DFT results

Compound  Symmetry  Case  Functional  Remark  Result  experimental value
HgCdSTe  R3m, no. 160  -  r²SCAN  -  length of lattice vector a 4.423 Å; c-axis length 21.63 Å; calculated density 6.426 g/cm3; mean distance to the closest neighbouring atom 2.626 Å; d_min(Hg–first shell) 2.660 Å; first-shell Hg bond distance (max.) 2.822 Å  -
TiPt2Al  P4/mmm, no. 123  -3% biaxial strain in the (001) plane, other dimensions held  r²SCAN  -  calculated VBM–CBM gap 0.0 eV  -
SrLi2Ni  Cmcm, no. 63  -  PET-OMat-S (machine-learned potential)  -  B_0 26 GPa  -
Rh2Co3  I4/mmm, no. 139  at 2 GPa  GGA-PBEsol  -  atomic volume 12 Å³/atom  -
Ta2VO6  P42/mnm  -  r2SCANh  not the ground state  magnetization M 0.3 μB/atom  -
CdI2-type zirconium ditelluride  -  -2% uniaxial strain along [11-20]  rev-vdW-DF2  -  electronic DOS in a window of about ±0.2 eV centered on the Fermi energy 0.342 states/eV per atom; average electron speed at the Fermi level 4.978 10⁵ m/s; elastic strain energy 2.486 meV atom⁻¹; uniaxial stress σ (positive in tension) -1.310 GPa  -
R-phase bismuth ferrite  -  +3.6% shear strain between [1-100] and [11-20]  PBEsol+DMFT  -  largest screened d-shell local moment in the paramagnetic phase 4.686 Bohr magnetons; maximum instantaneous local moment of a d shell 4.714 Bohr magnetons  -
Hf2Ti2BiSb  I4mm, no. 107  -  r2SCAN-L  -  formation enthalpy -0.3 eV atom⁻¹  -
Au2RuBr6  R-3, no. 148  -  GGA-PBEsol  doubtful: it includes the strain energy of another functional's geometry  formation enthalpy -0.2 eV atom⁻¹  -
Ti3Mo4  I4/mmm, no. 139  +0.8% biaxial strain in the (001) plane  r²SCAN  -  electronic DOS in a window of about ±0.2 eV centered on the Fermi energy 1.012 states/eV per atom; elastic strain energy 2.280 meV atom⁻¹; avg. in-plane stress (+ = tension) 2.815 GPa  -
Li2HgBr4  Ama2, no. 40  -  GGA-PBEsol  -  atomic volume 28 Å³/atom  -
Ca3TaO6  C2/m, no. 12  +4.5% biaxial strain in the (100) plane  rSCAN  -  calculated VBM–CBM gap 0.0 eV  -
ordered Ge2.5Si1.5C3  Cm, no. 8  -2% biaxial strain in the (001) plane  r²SCAN  -  first-shell Ge bond distance (max.) 2.046 Å; out-of-plane strain normal to (001) 1.432 %  -
Nb5C4N  R-3m, no. 166  -  MACE-MPA-0 (machine-learned potential)  -  min. optical phonon freq. at Γ (imag. as negative) 63.82 1/cm  -
HfTiVTe6  P3m1, no. 156  -0.8% biaxial strain in the (0001) plane  HSE06+D3(BJ)  -  magnetization M 0.1 μB/atom  -
Sn3CGe2  P-4m2, no. 115  -  HSE  doubtful: it includes the strain energy of another functional's geometry  formation enthalpy 0.5 eV atom⁻¹  -
Ba4TeSI2  Imma  -  r²SCAN  -  atomic volume 40 Å³/atom  -
NiTeO  P4/nmm, no. 129  -  PET-OMat-S (machine-learned potential)  doubtful: it relaxed to a cell whose proportions differ from the given one's by over 8%  elastic constant C44 9.99 GPa; Poisson's ratio (Hill) 0.306  -
Rb3SF  Pm-3m  -  HSE  -  atomic volume 30 Å³/atom  -
HfZrMo4O16  C2, no. 5  +0.5% biaxial strain in the (001) plane  r²SCAN  -  median of the energy distribution of optical transitions 7.003 eV; elastic strain energy 0.279 meV atom⁻¹; avg. in-plane stress (+ = tension) 0.992 GPa  -
Ba4ZnAg2Al  Pmm2, no. 25  Pmm2 order with 50% unlike pairs  MACE-MPA-0 (machine-learned potential)  doubtful: it relaxed to a cell whose proportions differ from the given one's by over 8%  atomic volume 37 Å³/atom  -
Y4SnAsS2  P2/m, no. 10  -  PET-OMAD-S (machine-learned potential)  -  atomic volume 23 Å³/atom  -
Ag6CdGa  P4/mmm, no. 123  on the lattice of Ag6ZnGa  r²SCAN  -  electronic DOS in a window of about ±0.2 eV centered on the Fermi energy 0.293 states/eV per atom  -
Ruddlesden-Popper barium orthostannate  I4/mmm, no. 139  -  PET-MAD-S 1.6 (machine-learned potential)  -  atomic volume 16 Å³/atom  volume 16.17 Å³/atom (diffraction)